## alpha-Sn (space group Fd-3m)
GFN1-xTB (tight binding) results
volume per atom: 34.4 A^3/atom
experiment: volume 34.19 Å³/atom (diffraction)

## tetragonal ordered BaHf0.5Zr0.5O3 (space group P4/mmm, tetragonal), neutral interstitial Li atom, pure-element reservoirs, 30-atom supercell
SevenNet-l3i5 (machine-learned potential) results
formation enthalpy: 1.14 eV

## monoclinic CoNbO4 (space group C2/m, monoclinic)
PET-MAD-S 1.6 (machine-learned potential) results
volume per atom: 11.7 A^3/atom
experiment: volume 11.76 Å³/atom (diffraction)

## Si6C5Ge (space group P31m), neutral C vacancy (site 1 of 2), 36-atom cell, from the pure elements
PET-OMAD-S (machine-learned potential) results
formation enthalpy: 3.29 eV

## rhombohedral NbSiC2 (space group R3m, rhombohedral), neutral Si on the C site (next to 3 Nb and 1 Si), pure-element reservoirs, 28-atom supercell
DFT (PBEsol) results
formation enthalpy: 1.92 eV

## MoTe4Br, neutral vacant Mo site in a sheet, pure-element reservoirs, 36-atom supercell
DFT-LDA results
formation enthalpy: 2.26 eV

## zinc-blende indium arsenide
HSE06 hybrid DFT results
theoretical band gap: 0.44 eV
experiment: band gap 0.36 eV (cubic, 300 K)

## orthorhombic Al3N2As (space group Imm2, orthorhombic), neutral As on the Al site (4-fold site), periodic cell with 30 atoms
r²SCAN+SOC results
DOS within ~0.4 eV of EF: 0.088 states/eV per atom

## cubic CaAu2Cd (110) (space group Fm-3m, cubic), 9.7 Å thick film
r²SCAN+D4 results
electron work function: 3.40 eV

## PdAl2 (space group Fm-3m), (111) surface, 13.7 Å film
AM05 results
remark: doubtful: it includes the strain energy of another functional's geometry
surface energy: 1.29 J m⁻²

## γ-lithium aluminate (001), 6.3 Å thick film
HSE06@PBE results
theoretical Eg^dir: 5.483 eV

## tetragonal Be3Ni (space group I4/mmm, tetragonal)
DFT (PBE) results
remark: doubtful: it includes the strain energy of another functional's geometry
formation enthalpy: -0.28 eV per atom

## tetragonal W4Mo3 (space group I4/mmm, tetragonal)
r2SCAN meta-GGA results
length of lattice vector a: 3.161 Å
c-axis lattice parameter: 22.12 Å

## monoclinic ordered Ga2AsBr0.5Cl0.5 (space group Pm, monoclinic)
MACE-MPA-0 (machine-learned potential) results
remark: doubtful: it relaxed to a cell whose proportions differ from the given one's by over 8%
Voigt–Reuss–Hill shear modulus: 9.87 GPa
modulus of elasticity (Hill average): 25.20 GPa
ω_max(Γ) of the simulation cell: 235.0 cm-1
energy of mixing ΔE_mix (reference states: Ga2AsCl and Ga2AsBr, both in space group Pmn21): 1.586 meV atom⁻¹
Poisson's ratio (Voigt–Reuss–Hill average): 0.277
longitudinal wave velocity of the polycrystalline aggregate: 2.909 km/s

## monoclinic GeSi2N4 (space group Pm, monoclinic)
DFT (PBE) results
theoretical largest energy gap near the Fermi level: 3.715 eV
theoretical ε(lowest unoccupied) − ε(highest occupied): 3.715 eV

## cubic BaPtGe (001) (space group P213, cubic), 13.7 Å thick film
DFT (PBE) results
nearest-neighbor distance averaged over all atoms: 2.688 Å
vertical distance between the film's topmost and bottommost nuclei: 12.11 Å
minimum atomic pair distance r_min: 2.406 Å

## InAl3O6 (space group R3), Sn substituting for Al (site 1 of 3), 1 in 12
DFT (PBEsol) results
length of lattice vector a: 5.046 Å
c-axis lattice parameter: 13.46 Å
average of the 6 shortest interatomic distances from the doping site: 2.072 Å
ΔV_atom/V_atom: 3.762 %

## gamma-lithium metaborate (110), 6.0 Å thick film
DFT (PBE) results
theoretical Eg^dir: 5.655 eV
experiment: bulk LiBO2 (P21/c): optical gap 7.56 eV (vacuum-UV transmission cutoff)

## monoclinic ordered WS1.5Se0.5 (space group Pm, monoclinic)
DFT (PBE) results
theoretical Eg^dir: 1.536 eV

## β-silicon nitride (0001) (space group P63/m, hexagonal), 4.4 Å thick film
HSE06@PBE results
EA: 4.15 eV
experiment: Si3N4 (amorphous): electron affinity 2.1 eV

## In3GaTe2SeS, sheet
DFT (PBEsol) results
EA: 4.48 eV

## Co2SbAsSe2 (space group P21), (001) surface, 11.6 Å film
DFT (PBEsol) results
surface energy: 1.06 J m⁻²

## TiVO4, two-dimensional structure
DFT-LDA results
maximum local spin moment: 0.814 Bohr magnetons

## trigonal ordered In0.5Al0.5Sb (11-20) (space group P3m1, trigonal), 4.5 Å thick film
DFT (PBE) results
VBM depth below vacuum: 5.19 eV

## cubic aluminum nitride (110) (space group F-43m, cubic), 6.2 Å thick film
DFT (PBE) results
VBM depth below vacuum: 5.72 eV
experiment: AlN (P63mc): ionisation energy 9.5 eV (air-exposed epitaxial film, unchanged after sputter and anneal, synchrotron ARUPS)

## rhombohedral ordered Zr0.5Ti0.5N (space group R-3m, rhombohedral)
DFT (PBE) results
DOS within ~0.4 eV of EF: 0.366 states/eV per atom

## monoclinic ordered NbAs0.5P0.5 (010) (space group Pc, monoclinic), 14.3 Å thick film
r2SCAN meta-GGA results
remark: doubtful: it includes the strain energy of another functional's geometry
surface energy: 1.97 J m⁻²

## BiSb3O4Br4, two-dimensional structure
r2SCAN meta-GGA results
ω_max(Γ) of the simulation cell: 543.5 cm-1

## trigonal Cd6S3TeSe2 (space group P31m, trigonal)
DFT (PBE) results
longitudinal wave velocity of the polycrystalline aggregate: 3.620 km/s
transverse acoustic velocity vT in polycrystalline form: 1.737 km/s
elastic Debye temperature θD: 189.6 K

## tetragonal PbWS4 (001) (space group I41/a, tetragonal), 3.9 Å thick film
DFT (PBEsol) results
VBM depth below vacuum: 5.96 eV

## Hf3TiTe8 (space group P2/m)
DFT (PBE) results
remark: doubtful: it includes the strain energy of another functional's geometry
formation enthalpy: -0.76 eV per atom

## monoclinic Co3NiSi2 (space group P21/m, monoclinic)
DFT-LDA results
length of lattice vector a: 4.799 Å
lattice parameter b: 3.658 Å
c-axis lattice parameter: 6.914 Å
mass density: 7.982 g/cm³
nearest-neighbor distance averaged over all atoms: 2.269 Å
β (conventional cell): 91.10 deg